DFT results

DFT (r2SCAN) run on chalcopyrite CuBS₂, Co at the B position, 1 in 10 finished: calculated largest gap near EF = 0.857 eV, calculated highest occupied to lowest unoccupied eigenvalue gap = 0.000 eV [measured: CuBS2 (I-42d): optical gap 3.61 eV (at an unstated temperature, by diffuse reflectance, on a powder)]
WC run on rocksalt potassium chloride (Fm3̄m, cubic), O at the Cl position, 25% O finished: calculated largest gap near EF = 3.397 eV, calculated highest occupied to lowest unoccupied eigenvalue gap = 0.000 eV [measured: undoped KCl (Fm-3m): band gap 8.69 eV (ambient conditions)]
DD-r2SCANH run on cubic lithium orthotantalate (I4̄3m, cubic), neutral O vacancy (next to 3 Li and 3 Ta), 32-atom cell (remark: doubtful) finished: calculated largest gap near EF = 3.714 eV [measured: undoped Li3TaO4 (alloy, Fm-3m): band gap 4.65 eV]
hybrid DFT (HSE06) run on rhombohedral ordered Sn₀.₅Ge₀.₅S₀.₂₅Te₀.₇₅ (R3m, rhombohedral) finished: calculated largest gap near EF = 0.601 eV, calculated highest occupied to lowest unoccupied eigenvalue gap = 0.601 eV
r2SCAN+D3(BJ)+SOC run on double perovskite Ba₂MgTeO₆, Sc at the Ba position, 1 in 8 finished: calculated largest gap near EF = 2.425 eV, calculated highest occupied to lowest unoccupied eigenvalue gap = 0.000 eV
hybrid DFT (HSE06) run on orthorhombic copper metasilicate (Pmma, orthorhombic), Al at the Si position, 12.5% Al (remark: not the ground state) finished: calculated largest gap near EF = 2.936 eV, calculated highest occupied to lowest unoccupied eigenvalue gap = 0.000 eV, total spin moment ms of the cell = 7 μB, highest spin moment of any atom = 0.765 μB [measured: undoped CuSiO3 (dehydrated dioptase, R-3): band gap 3.52 eV (powder, 300 K, UV-VIS reflectance)]
DD-PBE0 run on triclinic LuAlNb₂O₈ (P1, triclinic), neutral Nb vacancy (5-fold site), 36-atom cell finished: calculated largest gap near EF = 3.459 eV, calculated highest occupied to lowest unoccupied eigenvalue gap = 3.459 eV, total spin moment ms of the cell = 5 μB, highest spin moment of any atom = 1.403 μB
r2SCAN+D3(BJ) run on monoclinic Ba₂LaNbO₆ (C2/m, monoclinic) finished: calculated largest gap near EF = 3.599 eV, calculated highest occupied to lowest unoccupied eigenvalue gap = 3.599 eV
hybrid DFT (HSE06) run on monoclinic InGa₅As₃Sb₃ (Cm, monoclinic), Hg at the Ga position (site 4 of 5), 5% Hg finished: calculated largest gap near EF = 0.400 eV, calculated highest occupied to lowest unoccupied eigenvalue gap = 0.000 eV
hybrid DFT (HSE06) run on NaHgPO4 (Cmcm) finished: calculated largest gap near EF = 3.337 eV, calculated highest occupied to lowest unoccupied eigenvalue gap = 3.337 eV
optB86b-vdW run on scheelite-type strontium molybdate (I4₁/a, tetragonal) finished: calculated largest gap near EF = 3.655 eV, calculated highest occupied to lowest unoccupied eigenvalue gap = 3.655 eV
r2SCAN0 run on Mg3HgS4 (Pmn21) finished: calculated largest gap near EF = 4.240 eV, calculated highest occupied to lowest unoccupied eigenvalue gap = 4.240 eV
evGW0@r2SCAN run on monoclinic Sc₃PdAg₃O₈ (C2/m, monoclinic), neutral O vacancy (next to 1 Ag, 1 Pd and 2 Sc), 30-atom cell finished: calculated largest gap near EF = 2.368 eV, calculated highest occupied to lowest unoccupied eigenvalue gap = 2.368 eV
DFT (PBEsol) run on trigonal Rb₂MgFeH₆ (P3̄m1, trigonal), neutral Fe self-interstitial, 60-atom cell (remark: doubtful: the moment doesn't fit the electron count, so bands are partly filled on this k-mesh) finished: calculated largest gap near EF = 0.592 eV, calculated highest occupied to lowest unoccupied eigenvalue gap = 0.000 eV
DFT (PBEsol) run on cubic K₂NaCrH₆ (Fm3̄m, cubic), neutral H vacancy, 30-atom cell finished: calculated largest gap near EF = 0.767 eV, calculated highest occupied to lowest unoccupied eigenvalue gap = 0.767 eV
hybrid DFT (HSE06) run on Mg2OS (Pmmn), neutral Mg interstitial, 32-atom cell (remark: doubtful: the moment doesn't fit the electron count, so bands are partly filled on this k-mesh) finished: calculated largest gap near EF = 3.044 eV, calculated highest occupied to lowest unoccupied eigenvalue gap = 0.000 eV, total spin moment ms of the cell = 0.750 μB, highest spin moment of any atom = 0.163 μB
OFR2 run on trigonal Ga₆TeSe₂S₃ (P3m1, trigonal), Cd at the Ga position (site 3 of 6), 1 in 18 finished: calculated largest gap near EF = 0.518 eV, calculated highest occupied to lowest unoccupied eigenvalue gap = 0.000 eV
hybrid DFT (HSE06) run on tetragonal EuMg₂H₆ (P4/mmm, tetragonal) finished: calculated largest gap near EF = 1.653 eV, calculated highest occupied to lowest unoccupied eigenvalue gap = 1.653 eV, highest spin moment of any atom = 6.844 μB
hybrid DFT (HSE06) run on Al3PAsSb (C2221), Sn substituting for Al (next to 2 P and 2 Sb), 1 in 12 finished: calculated largest gap near EF = 1.362 eV, calculated highest occupied to lowest unoccupied eigenvalue gap = 0.000 eV
hybrid DFT (HSE06) run on Sc2GeSe4 (I41/amd), In substituting for Ge, 1 in 4 finished: calculated largest gap near EF = 0.484 eV, calculated highest occupied to lowest unoccupied eigenvalue gap = 0.000 eV
DFT (PBEsol) run on monoclinic ordered Mg₀.₃₇₅Cd₀.₂₅Zn₀.₃₇₅O (Cm, monoclinic), neutral Mg vacancy (site 1 of 3), 32-atom cell finished: calculated largest gap near EF = 0.822 eV, calculated highest occupied to lowest unoccupied eigenvalue gap = 0.000 eV
GFN1-xTB (tight binding) run on WMoSSe3, sheet finished: calculated largest gap near EF = 1.692 eV, calculated highest occupied to lowest unoccupied eigenvalue gap = 1.692 eV
hybrid DFT (HSE06) run on orthorhombic Rb₂SiAs₂ (Ibam, orthorhombic), neutral Si vacancy, 30-atom cell finished: calculated largest gap near EF = 0.965 eV, calculated highest occupied to lowest unoccupied eigenvalue gap = 0.965 eV
DFT-LDA run on orthorhombic MgCd₂Zn₃Te₆ (Pmm2, orthorhombic), As at the Te position (site 3 of 6), 1 in 12 finished: calculated largest gap near EF = 0.874 eV, calculated highest occupied to lowest unoccupied eigenvalue gap = 0.000 eV